tetragonal Zr3Te2 (zirconium telluride) (I4/mmm, #139), (001) slab
functional: r2SCAN+D4
work function: 4.17 eV

hexagonal BiZr4Te3 (bismuth zirconium telluride) (P-6m2, #187), (10-14) slab
functional: r2SCAN+D4
surface energy: 1.12 J/m2

Fe3NiP2 (Pmc21)
functional: r2SCAN meta-GGA
volume: 10.9 Å³/atom

monoclinic Zn2Ta2VO8 (zinc tantalum vanadium oxide) (C2/c, #15)
functional: HSE06 hybrid DFT
largest atomic moment: 2.21 μB
magnetisation: 0.00 T
lead of parallel spins over the best other order: -54 meV per magnetic atom

monoclinic Cu2CdSiSe3S (Cm, #8)
functional: r2SCAN meta-GGA
bulk modulus: 70 GPa

tetragonal LaNi2GeSb (112) surface (P4/nmm, #129), no spin
functional: r2SCAN meta-GGA
surface energy: 1.16 J/m2

monoclinic Hg2ZnTe3 (mercury zinc telluride) (Cc, #9)
functional: the study of doping limits (r2SCAN+rVV10, against HSE06's band edges)
n-type doping limit below the conduction-band bottom: -0.21 eV
p-type doping limit above the valence-band top: -0.48 eV
lower doping limit: -0.48 eV

orthorhombic intermetallic Ta24VW7 (Fmmm, #69)
functional: r2SCAN meta-GGA
bulk modulus: 219 GPa

triclinic Fe11Ti5O24 (iron titanium oxide) (P1, #1)
functional: HSE06 hybrid DFT
volume: 10.3 Å³/atom

NbO (Pm-3m), (100) surface
functional: r2SCAN meta-GGA
adsorption energy of F by r2SCAN: -2.384 eV

orthorhombic intermetallic PaZr2 (001) surface (Cmcm, #63)
functional: r2SCAN+rVV10
work function: 4.08 eV

monoclinic Cu2CdGeTe3Se (Cm, #8), Ag_i
functional: the study of a defect (r2SCAN+rVV10, against HSE06's band edges)
defect's formation energy in mid-gap, under the growth that favours it: 0.87 eV
interstitial's formation energy in mid-gap, from its element: 0.82 eV

monoclinic barium orthothiosilicate (P21/m, #11)
functional: r2SCAN+rVV10
net moment: 0.00 μB/atom

trigonal KZnGaF6 (potassium zinc gallium fluoride) (P312, #149)
functional: r2SCAN meta-GGA
density: 3.52 g/cm³
energy above competing phases: 2 meV/atom
cohesive energy: 4.04 eV/atom

CrB-type yttrium monosilicide, dilute Nb dopant
functional: r2SCAN meta-GGA
heat of solution of Nb: -0.12 eV
heat of solution of Nb at saturation: 1.15 eV
change of volume by one atom of Nb: -15.7 Å³
binding energy of Nb with a vacancy: 0.17 eV

MgGa2GeN4 (Pmn21)
functional: a learned potential, on slabs that it relaxed and DFT didn't
mean surface energy of the equilibrium shape, from slabs that a learned potential relaxed and DFT didn't: 2.24 J/m²
share of the equilibrium shape on its main form of face, from slabs that a learned potential relaxed and DFT didn't: 35 %
flatness of the equilibrium shape, from slabs that a learned potential relaxed and DFT didn't: 1.02
elongation of the equilibrium shape, from slabs that a learned potential relaxed and DFT didn't: 1.4
sphericity of the equilibrium shape, from slabs that a learned potential relaxed and DFT didn't: 0.919

triclinic MoSbOF9 (P-1, #2), no spin
functional: r2SCAN+rVV10
volume: 14.1 Å³/atom
lab value: MoSbOF9 (P21/c): volume 15.52 Å³/atom (diffraction)

tetragonal intermetallic PdCu2 (I4/mmm, #139)
functional: r2SCAN meta-GGA
bulk modulus: 171 GPa

tetragonal Ti3Ge (titanium germanide) (I-4, #82)
functional: DFT-LDA
shear modulus: 61 GPa
Young's modulus: 159 GPa

Ge5SbTe7 (Cm)
functional: r2SCAN+rVV10
energy of formation: -0.02 eV/atom

triclinic Mg16Sn8Ge8BiP31 (P1, #1)
functional: r2SCANh
net moment: 0.00 μB/atom

tetragonal intermetallic CaLa2Bi2 (P4/mbm, #127)
functional: DFT (PBEsol)
energy of formation: -0.92 eV/atom

trigonal Dy2Rh12As7 (dysprosium rhodium arsenide) (P-3, #147)
functional: r2SCAN meta-GGA
density: 10.50 g/cm³
energy above competing phases: 9 meV/atom
states at Fermi level: 0.66 per eV per atom

rhombohedral ordered In0.5Ga0.5O (R-3m, #166)
functional: r2SCAN+rVV10
shear modulus: 84 GPa
Young's modulus: 215 GPa

cubic antiperovskite La3AlN
functional: DFT (PBEsol)
shear modulus: 45 GPa
Young's modulus: 112 GPa

rhombohedral MgB9N (R-3m, #166), P_N
functional: the study of a defect (r2SCAN, along one configuration coordinate)
width of the defect's emission band at half its height, at 300 K: 0.45 eV
defect's Huang-Rhys factor: 8.7

Ag18PdN6Se5O18 (P1)
functional: r2SCAN meta-GGA
net moment: 0.00 μB/atom

rhombohedral La2SI2 (R-3m, #166)
functional: r2SCAN+rVV10
bulk modulus: 28 GPa

orthorhombic strontium metagermanate (001) surface (P212121, #19)
functional: G0W0 from r2SCAN, with the vacuum from r2SCAN
electron affinity by G0W0 at the most stable face: 1.43 eV
ionisation energy by G0W0 at the most stable face: 7.93 eV

orthorhombic Ga2HfO5 (gallium hafnium oxide) (Cmcm, #63)
functional: r2SCAN meta-GGA
volume: 12.0 Å³/atom

Nb6PtCu (Pm-3)
functional: r2SCAN meta-GGA
bulk modulus: 197 GPa

Sc3Ga5O12 (Ia-3d), interstitial Ni
functional: the study of a defect (r2SCAN, against HSE06's band edges)
defect's formation energy in mid-gap, under the growth that favours it: 2.68 eV
interstitial's formation energy in mid-gap, from its element: 2.68 eV